Computed values

Task: estimate the PBE result for the indium scandium aluminum nitride In$_2$ScAlN$_4$ in #8.
Answer: volume 14.2 Å³ per atom

Task: estimate the PET-OMat-S (machine-learned potential) result for the Au-Cu compound AuCu$_2$ in #164.
Answer: volume 14.2 Å³ per atom

Q: What does r2SCAN give for the niobium phosphide NbP in #43?
A: The volume is 16.0 Å³ per atom.

Q: What does SevenNet-l3i5 (machine-learned potential) give for the gadolinium scandium oxide GdScO$_3$ in #62?
A: The volume is 12.8 Å³ per atom.
Experiment gives GdScO3 (Pnma) a volume of 12.47 Å³/atom (diffraction).

Task: estimate the r2SCAN result for the aluminum indium gallium antimonide Al$_2$InGaSb$_4$ in #111.
Answer: volume 30.7 Å³ per atom

Task: estimate the PET-OMat-S (machine-learned potential) result for Si$_6$Sn$_5$Ge in #157.
Answer: volume 26.8 Å³ per atom

Q: What does MACE-MPA-0 (machine-learned potential) give for the calcium barium zirconium oxide CaBaZr$_2$O$_6$ in #123?
A: The volume is 14.9 Å³ per atom.

Q: What does PBEsol give for Cd2Zn2S3Te in Pm?
A: The volume is 23.9 Å³ per atom.

Q: What does LDA give for WMo3Te7S in Pm?
A: The volume is 23.8 Å³ per atom.

Task: estimate the PBE+D3(BJ) result for the La-Sn-Pb compound LaSnPb$_2$ in #123.
Answer: volume 28.5 Å³ per atom

Q: What does LDA give for cubic Ca3AsBr3 in Pm-3m?
A: The volume is 27.5 Å³ per atom.

Q: What does PBEsol give for ordered Si$_{1.5}$Ge$_{1.5}$N$_4$ in #5?
A: The volume is 10.4 Å³ per atom.